[r2SCAN] Ga4Se3S (R3m, rhombohedral), +1.6% biaxial strain parallel to (0001), zero out-of-plane strain: calculated minimum direct band gap = 1.073 eV
[HSE06] K2Na3Br5 (I4/mmm), on the lattice of K2Na3Cl5: calculated minimum direct band gap = 5.829 eV
[HSE06] InS (P63/mmc, hexagonal), starting from the P63/mmc structure: calculated minimum direct band gap = 1.653 eV [experimental value: InS (Pnnm): smallest direct gap 2.44 eV (single crystal, 300 K, optical measurements)]
[RPBE] GeSb2SeTe3, sheet: calculated minimum direct band gap = 0.551 eV